First-principles data

compound	space group	system	functional	result	measured
Ru2HgSi	P4/mmm	-	DFT (PBE)	density of electronic states g(E) within roughly 0.2 eV on either side of the Fermi level 1.069 states/eV per atom; Fermi-surface average of vF 3.154 10⁵ m/s	-
In2GeSiO7	Cm	-2% biaxial strain in the (010) plane	HSE06@PBE	calculated electronic band gap 4.31 eV	-
W3GeSi5	Fmm2	at 7.5 GPa	DFT (PBEsol)	distance from Ge to its farthest first-shell neighbor 2.625 Å; dilatation ΔV/V -3.074 %	-
MgZnSe2	Pmc21	-	DFT-LDA	formation energy -0.91 eV per atom	-
Ag2ZnTiO4	P-3m1	-	DFT (PBEsol)	formation energy -1.37 eV per atom	-
ZnSn3O4	I4mm	-	r2SCAN+D3(BJ)	calculated electronic band gap 1.52 eV	-
CaCu3Zn2	Cmmm	-3% biaxial strain in the (010) plane, other dimensions held	WC	density of electronic states g(E) within roughly 0.2 eV on either side of the Fermi level 0.421 states/eV per atom; energy relative to the unstrained structure 22.86 meV/atom; average in-plane stress (tensile positive) -8.333 GPa	-
MoNi4	I4/m	-	DFT (PBEsol)	average volume per atom 11.2 Å^3/atom	volume = 11.66 Å³/atom (diffraction)
cubic perovskite CsCaCl3	Pm-3m	-3% biaxial strain in the (110) plane	PET-MAD-S 1.6+D3(BJ) (machine-learned potential)	lowest optical phonon frequency at Γ (imaginary shown as negative) 48.78 cm⁻¹	-
NiAl7	P-6m2	+1.5% biaxial strain in the (0001) plane	DFT (PBEsol)	average volume per atom 15.5 Å^3/atom	-
Al3P2As	P3m1	-	revTPSS	hole conductivity effective mass (directional harmonic mean) 0.328 m_0	-
SnTiS2Se2	P2/m	on the lattice of SnHfS2Se2	PBE+D3(BJ)	density of electronic states g(E) within roughly 0.2 eV on either side of the Fermi level 0.287 states/eV per atom	-